First-principles data

rev-vdW-DF2 run on PtPdSi in F4̄3m, under uniaxial strain of -3% in the [001] direction finished: lowest zone-center optical phonon frequency (negative if imaginary) = 165.7 1/cm
rev-vdW-DF2 run on Ga₂AsCl in P6̄m2, with the lattice vectors of Ga₂PCl finished: average nearest-neighbor distance ⟨dNN⟩ = 2.554 Å, average As-site bond length (3 nearest neighbors) = 2.431 Å
MACE-MPA-0 (machine-learned potential) run on B3As2Sb in P3m1 finished: V/N = 15.4 Å^3/atom
Stillinger-Weber (force field) run on Hg₃Zn₂Se₂Te₃ in R3m, under uniaxial strain of -1.2% in the [112̄0] direction finished: strain energy = 0.560 meV atom⁻¹, uniaxial stress (tension positive) = -0.480 GPa
MACE-MPA-0 (machine-learned potential) run on GaAlO₃ in I4/mcm finished: V/N = 9.6 Å^3/atom
WC run on BAlAsSb in R3m finished: V/N = 20.5 Å^3/atom
DFT (PBEsol) run on ZrPtSe2Te2, sheet, -1.5% biaxial strain in its plane (remark: doubtful) finished: work function Φ = 4.54 eV
DFT (PBE) run on MnP-type iron monophosphide in Pnma, (010) biaxial strain, ε = -3% (remark: doubtful) finished: mean density of states in a window of roughly ±0.2 eV centred on EF = 0.497 states/eV per atom, strain energy = 27.54 meV atom⁻¹
revTPSS run on ordered Sn₀.₅Si₀.₅O₂ in P321 finished: calculated minimum direct band gap = 2.575 eV
WC run on Ni2AuAg in Pmm2, -3% uniaxial strain along [100] finished: mean density of states in a window of roughly ±0.2 eV centred on EF = 1.158 states/eV per atom, mean Fermi speed = 2.426 10⁵ m/s, spin polarization near EF = -57.41 %, largest atomic spin magnetic moment = 0.359 μB
DFT (PBEsol) run on Mn3SeO6 in R3 finished: V/N = 10.7 Å^3/atom
rigid-ion Morse (force field) run on Zn2Sc2O5 in P63/mmc, -0.75% biaxial strain in the (11-20) plane finished: V/N = 12.3 Å^3/atom
DFT (LDA) run on SiS2-type beryllium chloride, under uniaxial strain of +1.5% in the [001] direction finished: harmonic mean of the directional hole effective masses = 2.832 m0
DFT (r2SCAN) run on B2 LiAg finished: mean density of states in a window of roughly ±0.2 eV centred on EF = 0.277 states/eV per atom, mean Fermi speed = 10.76 10⁵ m/s, Hill shear modulus = 12.03 GPa, E_VRH = 33.11 GPa, single-crystal elastic constant C11 = 46.75 GPa, single-crystal elastic constant C12 = 43.31 GPa
PBE0@PBE run on YNbO4 in P21/c finished: calculated bandgap = 4.75 eV [experiment: YNbO4 (monoclinic fergusonite, C2/c): band gap = 4.55 eV (powder, UV-vis diffuse reflectance)]
DFT (r2SCAN) run on BeLa₂Sb₂Te in P6̄m2, pressurized to 6 GPa finished: volume change = -12.44 %
DFT (PBEsol) run on MnNiF₄ in Cmmm, (001) biaxial strain, ε = -2% finished: magnetic moment per atom = 0.50 μB per atom
GFN1-xTB (tight binding) run on W6CdSnSe6 in P-6 finished: V/N = 19.0 Å^3/atom
DFT (r2SCAN) run on B1 aluminum nitride, (110) biaxial strain, ε = -1.5% finished: strain energy = 8.953 meV atom⁻¹, average of the two in-plane principal stresses (tension taken as positive) = -11.37 GPa
PET-OMat-S (machine-learned potential) run on AlGaS₃ in R3c finished: E_f = -0.75 eV atom⁻¹
DFT (PBEsol) run on Ru₇Rh₃ in P3m1, (101̄0) biaxial strain, ε = +1% finished: mean density of states in a window of roughly ±0.2 eV centred on EF = 0.977 states/eV per atom, strain energy = 5.203 meV atom⁻¹, average of the two in-plane principal stresses (tension taken as positive) = 6.311 GPa
optB88-vdW run on SnHgSeTe in R3m finished: mean density of states in a window of roughly ±0.2 eV centred on EF = 0.437 states/eV per atom, mean Fermi speed = 6.751 10⁵ m/s
DFT (PBEsol) run on IrNi7Si8 in Cm finished: V/N = 12.2 Å^3/atom
DFT (PBEsol) run on Nb₂Mo₄Co₇ in R3m finished: unit-cell parameter a = 4.730 Å, c-axis lattice parameter = 25.31 Å, density ρ = 9.979 g/cm^3, average nearest-neighbor distance ⟨dNN⟩ = 2.457 Å
LAK run on RuNb₄ in I4/mmm, pressurized to 3 GPa finished: mean density of states in a window of roughly ±0.2 eV centred on EF = 1.011 states/eV per atom
MACE-MPA-0 (machine-learned potential) run on LiCaLaHf₃O₉ in P3m1 finished: V/N = 14.1 Å^3/atom
DFT (PBE) run on Cs₂TlBiBr₆ in Fm3̄m finished: harmonic mean of the directional hole effective masses = 0.185 m0
RPBE run on titanium dioxide (TiO₂) in P3₁21, (0001) biaxial strain, ε = +3.6% finished: calculated minimum direct band gap = 3.440 eV [experiment: unstrained TiO2 (anatase, I41/amd): smallest direct gap = 3.5 eV]
PBEsol+D3(BJ) run on SnZnTe2 in R-3m, at 2 GPa finished: mean density of states in a window of roughly ±0.2 eV centred on EF = 0.324 states/eV per atom, mean Fermi speed = 8.397 10⁵ m/s
DFT (PBE) run on TiAgAl2 in P4/mmm, at 3 GPa finished: V/N = 15.8 Å^3/atom
DFT (LDA) run on SnS, sheet, on the lattice of SnSe finished: VBM depth below vacuum = 5.16 eV
rev-vdW-DF2 run on AlTiGeN in P-6m2 finished: calculated bandgap = 0.00 eV